We ran rev-vdW-DF2 on monoclinic KCl2 [C2/m] and found that its Debye temperature from elastic constants is 193.5 K.
We ran PBEsol on cubic CrBiO3 [Pm-3m] (remark: not the ground state) and found that its ΔEf is -1.48 eV atom⁻¹.
When rhombohedral V3Mn3Sb2 [R32] is calculated with r²SCAN (remark: doubtful: a missing or small moment may come from starting with too little spin, or none), the volumetric mass density is 8.508 g/cm3, the mean distance to the closest neighbouring atom is 2.453 angstrom, the cell length a is 6.766 angstrom, the cell length c is 8.287 angstrom and the mean distance between the manganese site and the 14 closest atoms is 2.788 angstrom.
We ran r2SCAN+D3(BJ) on triclinic scandium thiophosphate [P-1] (biaxially strained by -1.5% in the (001) plane) and found that its cell volume per atom is 21.3 Å^3/atom.
We ran HSE06 on tetragonal RbAgBr3 [I4/m] (ε_[100] = +1%, uniaxial) and found that its density of states within about 0.2 eV of the Fermi energy is 0.184 states/eV per atom.
We ran PET-OMat-S (machine-learned potential) on tetragonal iron monophosphide [I4/mmm] and found that its cell volume per atom is 12.2 Å^3/atom. In experiments on FeP (Pna21), the volume is 11.65 Å³/atom (diffraction).
When Pd5In [Cmmm] (+2.4% shear strain between [010] and [100]) is calculated with PET-OMAD-S (machine-learned potential), the strain energy per atom is 2.125 meV atom⁻¹ and the τ is 1.875 GPa.
When orthorhombic InGa3Al2N6 [C222] is calculated with PBEsol (remark: without LO-TO splitting), the top zone-centre optical mode is 709 cm⁻¹.
When tetragonal Pd8CuAuIn6 [I4/mmm] (ε_[100] = -1%, uniaxial) is calculated with r²SCAN, the cell length c is 25.44 angstrom, the volumetric mass density is 11.12 g/cm3, the mean distance to the closest neighbouring atom is 2.778 angstrom, the shortest Au–X distance (X in the first shell) is 2.747 angstrom, the longest Au bond length in the first coordination shell is 3.252 angstrom and the mean transverse normal strain is 0.410 %.
When cubic Pt7Ni [Fm-3m] (ε_[111] = -1%, uniaxial) is calculated with HSEsol, the density of states within about 0.2 eV of the Fermi energy is 0.547 states/eV per atom, the spin polarisation in the vicinity of the Fermi level is -7.75 % and the maximum atom-resolved spin moment is 1.484 Bohr magnetons.
When orthorhombic CsInTe2 [Ama2] is calculated with TPSS, the effective mass of electrons is 0.83 mₑ.
We ran GAM on tetragonal Sr2RhFeGe2 [P-4m2] (in the Sr2RhFeSi2 lattice) and found that its net magnetization is 0.42 μB per atom.
When trigonal Ba3CaIr2O8 [P-3m1] is calculated with r²SCAN, the cell volume per atom is 16.6 Å^3/atom.
We ran HSE06+D3 on trigonal Ga5Al3TeSe7 [P3m1] (pressure: 1.5 GPa) and found that its cell volume per atom is 24.4 Å^3/atom.
When tetragonal CsRbPtCl4Br2 [I-4m2] is calculated with HSE06, the calculated smallest valence-to-conduction band gap at the same k-point is 3.014 eV.
We ran MACE-MPA-0+D3(BJ) (machine-learned potential) on Sb2Se2Te [R-3m] (+2% uniaxial strain along [11-20]) and found that its cell volume per atom is 28.0 Å^3/atom. In experiments on unstrained Sb2Se2Te (R3m), the volume is 28.79 Å³/atom (diffraction).
We ran r²SCAN on rhombohedral BaCrS2O8 [R-3] and found that its ΔEf is -2.04 eV atom⁻¹.
We ran mBJ on monoclinic Ba3Sr2PbO6 [C2] and found that its calculated Eg is 3.57 eV.
We ran TASK on monoclinic Ga2SSe2 [C2/m] (in the Sc2SSe2 lattice) and found that its effective mass of electrons is 0.46 mₑ.
When monoclinic W2TiS5Te [Cm] (biaxially strained by -0.5% in the (001) plane) is calculated with r2SCAN+D3(BJ), the strain energy per atom is 0.435 meV atom⁻¹ and the direction-averaged in-plane stress σip (positive for tension) is -0.590 GPa.
When triclinic C4H20B4Cl2N2O6 [P-1] (ε_[010] = +2.4%, uniaxial) is calculated with PET-OMat-S+D3(BJ) (machine-learned potential), the cell volume per atom is 9.6 Å^3/atom.
When tetragonal Fe4Ni2InGa [P-4m2] is calculated with MACE-MPA-0 (machine-learned potential), the bulk elastic modulus is 161 GPa.
We ran PBEsol on monoclinic AuAs3O6 [P2/m] and found that its cell volume per atom is 13.1 Å^3/atom.
We ran r²SCAN on orthorhombic TiTaCo4Ni2 [Pmm2] (remark: doubtful) and found that its ΔEf is -0.22 eV atom⁻¹.